DFT results

a Pourbaix diagram (r2SCAN, with tabulated energies of ions and oxides) predicts that mattagamite (cobalt ditelluride) has a maximum fraction of atoms other than O and H dissolved or released as gas at pH 0 between −0.2 and 0.2 V of 33 %, a V(O-containing solid products)/V(parent) at maximum ΔG_pbx over −0.2 to 0.2 V, pH 0 of 0.00 and a worst-case Pourbaix instability (pH = 0, E = −0.2 to 0.2 V) of 0.30 eV/atom.